Computed values

Calculations on In2Al5Sb6As (R3m) (-4.5% biaxial strain in the (0001) plane) with r2SCAN-L yield an atomic volume of 28.1 Å³ per atom.

With PET-OMat-S (machine-learned potential), we obtain for monoclinic Mg<sub>3</sub>Sc<sub>2</sub>Co<sub>2</sub> (#12) an atomic volume of 18.7 Å³ per atom.

With SevenNet-l3i5 (machine-learned potential), we obtain for Hg3Mg5S7Se (P3m1) (+1% biaxial strain in the (0001) plane) an atomic volume of 25.3 Å³ per atom.

With HSE03, we obtain for Sc2Re2BC2 (P1) an atomic volume of 12.9 Å³ per atom.

Calculations on Zr4NiGa (P4/mcc) (at 6 GPa) with r2SCAN yield an atomic volume of 18.5 Å³ per atom.

Calculations on rhombohedral Ti<sub>3</sub>Te<sub>4</sub> (#166) with LDA yield an atomic volume of 24.0 Å³ per atom.

With PBEsol, we obtain for Ca5MgTe5S (Cm) an atomic volume of 28.9 Å³ per atom.

Calculations on trigonal ordered Ga<sub>0.875</sub>Al<sub>0.125</sub>S (#156) with MACE-MPA-0+D3(BJ) (machine-learned potential) yield an atomic volume of 22.2 Å³ per atom.

With PBEsol, we obtain for PtPdSi2 (P21/m) (+2.4% biaxial strain in the (010) plane) an atomic volume of 15.0 Å³ per atom.

Calculations on monoclinic SrScAgTe<sub>3</sub> (#12) with MACE-MPA-0+D3(BJ) (machine-learned potential) yield an atomic volume of 28.9 Å³ per atom.

Calculations on orthorhombic ordered CdSe<sub>0.25</sub>S<sub>0.75</sub> (#65) with PBEsol yield an atomic volume of 20.4 Å³ per atom.

With r2SCAN, we obtain for monoclinic Rb<sub>2</sub>Ge<sub>3</sub>Te<sub>5</sub> (#12) an atomic volume of 36.5 Å³ per atom.

Calculations on Ru (+1.6% biaxial strain parallel to (0001)) with r2SCAN yield an atomic volume of 13.9 Å³ per atom. Experimentally, unstrained Ru (P63/mmc) has a volume of 13.57 Å³/atom (diffraction).

Calculations on monoclinic Lu<sub>2</sub>Bi<sub>4</sub>O<sub>9</sub> (#12) with r2SCAN yield an atomic volume of 15.2 Å³ per atom.

Calculations on ε-Ti<sub>2</sub>N (-1.5% [001] uniaxial strain) with HSE06 yield an atomic volume of 12.0 Å³ per atom. Measurements on unstrained Ti2N (P42/mnm) find a volume of 12.37 Å³/atom (diffraction).

Calculations on CaIrO3 (P6322) (at 2 GPa) with PBEsol yield an atomic volume of 13.1 Å³ per atom. Experimentally, CaIrO3 (Cmcm) at ambient pressure has a volume of 11.34 Å³/atom (298 K, diffraction).

With PBEsol, we obtain for Ca2SnO4 (Pnma) an atomic volume of 15.4 Å³ per atom. Experiment gives Ca2SnO4 (Pbam) a volume of 13.02 Å³/atom (diffraction).

With HSE06+D3(BJ), we obtain for tetragonal BaBi<sub>4</sub>O<sub>6</sub>Br<sub>2</sub> (#139) an atomic volume of 18.6 Å³ per atom.

With LDA, we obtain for trigonal Mn<sub>6</sub>C (#162) an atomic volume of 9.5 Å³ per atom.

With SevenNet-l3i5 (machine-learned potential), we obtain for monoclinic SrBiO<sub>3</sub> (#12) an atomic volume of 16.2 Å³ per atom. When SrBiO3 (P21/c) is measured, the volume is 15.38 Å³/atom (diffraction).

With r2SCAN+rVV10, we obtain for triclinic Ta<sub>2</sub>In<sub>2</sub>O<sub>2</sub>BrCl<sub>7</sub> (#1) an atomic volume of 24.0 Å³ per atom.

With r2SCAN+rVV10, we obtain for tetragonal Nb<sub>7</sub>Cr (#139) an atomic volume of 17.0 Å³ per atom.

Calculations on cubic Ta<sub>3</sub>Pd (#223) with r2SCAN yield an atomic volume of 17.2 Å³ per atom.

With PBEsol, we obtain for rhombohedral MnCr<sub>2</sub>GeS<sub>6</sub> (#146) (ordered, space group R3, 75% unlike pairs) an atomic volume of 16.1 Å³ per atom.